Simulation summary

Task: estimate the r2SCAN-L result for V3B4 (space group Immm) (at 4 GPa).
Answer: volume 8 Å³ per atom
Experiment gives V3B4 (Immm) at ambient pressure a volume of 8.52 Å³/atom (diffraction).

Task: estimate the DFT-LDA result for ZrPt2Ni (space group I4/mmm).
Answer: ΔE_f -0.9 eV/atom

Q: What does vdW-DF3-opt2 give for Ir7Al (space group Fm-3m)?
A: The average DOS within approximately ±0.2 eV of the Fermi level is 0.759 states/eV per atom.

Task: estimate the CHGNet 0.3.0 (machine-learned potential) result for NpCuSbO (space group P4/nmm) (+5.4% shear strain between [110] and [001]) (remark: doubtful: it relaxed to a cell whose proportions differ from the given one's by over 8%).
Answer: E(ε) − E(0) 2.292 meV per atom and shear stress 0.742 GPa

Task: estimate the r²SCAN result for Sr2CuMn3P4 (space group P-4m2).
Answer: volume 19 Å³ per atom

Q: What does r²SCAN give for Mg2SSe (space group P4/mmm)?
A: The volume is 19 Å³ per atom.

Task: estimate the r²SCAN result for Ni2CuSn (space group Fm-3m) (-3% biaxial strain in the (111) plane).
Answer: volume 13 Å³ per atom
In the lab, unstrained Ni2CuSn (Fm-3m) shows a volume of 13.05 Å³/atom (diffraction).

Q: What does HSE give for Cs3Na6SbAs2O12 (space group I222) (+4.5% shear strain between [010] and [001])?
A: The calculated energy gap is 4.6 eV.

Task: estimate the r²SCAN result for Au4MnNiGe2S8 (space group Amm2).
Answer: net magnetization 0.4 Bohr magnetons per atom

Q: What does HSE12s give for Ti3Sn (space group Pm-3m) (+1.6% biaxial strain in the (001) plane, other dimensions held)?
A: The average electron speed at the Fermi level is 2.299 10⁵ m/s, the E(ε) − E(0) is 7.617 meV per atom and the ⟨σ_∥⟩ (tension positive) is 4.031 GPa.

Q: What does MACE-MPA-0 (machine-learned potential) give for BaAgBiS3 (space group P2_1/m)?
A: The modulus of rigidity (Hill average) is 19.32 GPa, the modulus of elasticity (Hill average) is 50.35 GPa, the ν_VRH is 0.303, the longitudinal acoustic velocity (polycrystalline average) is 3.492 km/s, the transverse acoustic velocity v_T in polycrystalline form is 1.856 km/s and the θ_D^el is 205.4 K.

Task: estimate the GGA-PBEsol result for InGa6P3As4 (space group R3m).
Answer: ΔE_f -0.3 eV/atom

Task: estimate the HSE12s result for HfZr2Pt2NiAl3 (space group Ima2).
Answer: average DOS within approximately ±0.4 eV of the Fermi level 0.313 states/eV per atom

Task: estimate the r²SCAN result for FeSbO4 (space group I4_1md) (-2.4% biaxial strain in the (001) plane).
Answer: volume 11 Å³ per atom

Task: estimate the r²SCAN result for Cu5AgP (space group P4/mmm) (+4.5% shear strain between [110] and [001]).
Answer: mean NN distance 2.393 angstrom, minimum first-shell coordination distance d_min of Cu 2.305 angstrom and longest center-to-vertex distance in the Cu coordination polyhedron 3.106 angstrom

Q: What does r²SCAN give for Ru2Al3 (space group I4/mmm)?
A: The volume is 14 Å³ per atom.